1. Ge2HfSnO6 in I4mm, at 6 GPa: PW91+U mean atomic volume 13.2 Å3/atom
2. rock-salt NaCl: PBEsol mean atomic volume 22.0 Å3/atom; vs measured: volume = 22.19 Å³/atom (diffraction)
3. orthorhombic Co-Pd-Ni compound Co<sub>3</sub>Pd<sub>3</sub>Ni<sub>2</sub> in Pmm2: EAM (force field) mean atomic volume 12.7 Å3/atom
4. monoclinic HfWO<sub>4</sub> (hafnium tungsten oxide) in P2<sub>1</sub>: PBE mean atomic volume 11.1 Å3/atom
5. wurtzite CdTe in P6<sub>3</sub>mc: bond-order (force field) mean atomic volume 34.1 Å3/atom; vs measured: CdTe (F-43m): volume = 34.01 Å³/atom (diffraction)
6. anatase-type ZrO<sub>2</sub> in I4<sub>1</sub>/amd: LDA mean atomic volume 13.9 Å3/atom; vs measured: ZrO2 (P21/c): volume = 11.72 Å³/atom (diffraction)
7. tetragonal Ga<sub>2</sub>AlAs<sub>3</sub> (gallium aluminum arsenide) in I-4m2: RPBE mean atomic volume 24.5 Å3/atom
8. hexagonal RbCl (rubidium chloride) in P6<sub>3</sub>/mmc: LDA mean atomic volume 40.1 Å3/atom; vs measured: RbCl (Fm-3m): volume = 35.63 Å³/atom (diffraction)